compound & space group & experiment & theory & theoretical E$_{g}$ (direct) [eV] \\
\hline
cubic zirconium oxide & Fm$\bar{3}$m, No. 225 & ZrO2 (monoclinic, P21/c): smallest direct gap 5.3 eV (electron energy loss spectroscopy) & revPBE & 3.786 \\